When hexagonal Sr<sub>3</sub>(BO<sub>3</sub>)As [P6<sub>3</sub>/mmc, no. 194] is calculated with an estimate of Eu²⁺'s light (r²SCAN+U ΔSCF and a learned potential's force constants, scaled to measurement), the estimated E<sub>em</sub>(Eu²⁺, 5d → 4f) is 2.09 eV. When monoclinic copper nickel oxide CuNiO<sub>2</sub> [C2/m, no. 12] is calculated with r²SCAN+U, the enthalpy of formation is -1.0 eV/atom. We ran the study of a defect (r²SCAN, against HSE06's band edges) on Ni at an interstitial site in monoclinic Cu<sub>2</sub>CdSnSe<sub>2</sub>S<sub>2</sub> [C2, no. 5] and found that its energy of formation of the defect with the Fermi energy at the gap centre, in the growth limit that favours it is 1.47 eV and its formation energy of the interstitial with the Fermi level at midgap, referenced to the pure element is 1.28 eV. When interstitial C in alpha-Al2O3 [R-3c] is calculated with DFT (r2SCAN), the E<sub>b</sub> of one added C atom is -9.14 eV, the ΔV<sub>rel</sub>(C_i) is 11.9 Å3 and the difference in total cell magnetic moment (with minus without one interstitial C atom) is 0.00 Bohr magnetons. We ran DFT (r2SCAN) on rhombohedral intermetallic Co<sub>4</sub>Ga<sub>3</sub>Sn [R-3m, no. 166] (remark: the magnetic order is undecided) and found that its magnetic moment per atom is 0.0 μ_B/atom. We ran DFT (r2SCAN) on β-Y<sub>2</sub>Si<sub>2</sub>O<sub>7</sub> and found that its electronic dielectric constant is 3.06, its lowest Γ-point optical vibrational wavenumber is 111 1/cm and its highest zone-centre phonon wavenumber with the longitudinal-optical (LO) correction is 1146 1/cm. When Ba3Ag4Sn4 [Immm] is calculated with r²SCAN+rVV10, the enthalpy of formation is -0.5 eV/atom. We ran r²SCAN+rVV10 on a (112)-oriented orthorhombic zirconium manganese arsenide ZrMnAs surface [Pnma, no. 62] and found that its surface energy is 1.7 J/m^2. When Ba2Zr7O16 [R-3] is calculated with hybrid DFT (HSE06), the enthalpy of formation is -3.5 eV/atom. We ran hybrid DFT (HSE06) on cubic ordered Cd<sub>0.75</sub>Zn<sub>0.25</sub>S [P-43m, no. 215] and found that its calculated bandgap is 2.4 eV. We ran DFT (r2SCAN) on trigonal FeGaTeO<sub>6</sub> [P-31c, no. 163] and found that its maximum local moment m<sub>max</sub> is 4.00 Bohr magnetons, its magnetisation μ<sub>0M</sub> is 0.00 T and its energy advantage of parallel spin alignment over the best alternative arrangement is -30 meV per magnetic atom. When a neutral N-site vacancy in hexagonal erbium niobium nitride ErNbN<sub>2</sub> [P6<sub>3</sub>/mmc, no. 194] is calculated with DFT (r2SCAN) (remark: 4f moments left out), the vacancy-induced Δμ<sub>tot</sub> is 1.01 Bohr magnetons. When monoclinic yttrium bismuth sulfide YBi<sub>3</sub>S<sub>6</sub> [P2<sub>1</sub>/m, no. 11] is calculated with hybrid DFT (HSE06), the calculated lowest direct bandgap is 2.00 eV and the calculated band gap with SOC is 1.21 eV. We ran r²SCAN+rVV10 on a (01-12)-oriented rhombohedral intermetallic Sc<sub>2</sub>RuZn<sub>3</sub> surface [R-3m, no. 166] and found that its electron work function is 3.8 eV. When tetragonal lanthanum ruthenium germanide LaRuGe [P4/nmm, no. 129] is calculated with r²SCAN+rVV10, the mean atomic volume is 22 Å³ per atom. When Heusler Ir<sub>2</sub>MnGa is calculated with DFT (r2SCAN), the minimum swap energy ΔE<sub>swap</sub> over pairs of unlike atoms is 0.36 eV.